Simulation summary

With DFT (LDA), we obtain for a freestanding sheet of epsilon-gallium monoselenide (4-layer) an ionization energy of 5.4 eV. As measured, GaSe (P-6m2) has an ionisation energy of 5.4 eV (ultraviolet photoemission in ultrahigh vacuum). Calculations on R8 elemental silicon(10-11) surface (d_slab = 19.8 Å, hydrogen termination) with LAK yield an ionization energy of 4.3 eV. Calculations on In2Al2PAs3(010) surface [#8] (10.2 Å slab) with PBEsol+D3 yield an ionization energy of 5.1 eV. With r2SCAN+D3(BJ), we obtain for NaScZn4N4(100) surface [#10] (17.3 Å slab) an ionization energy of 3.7 eV.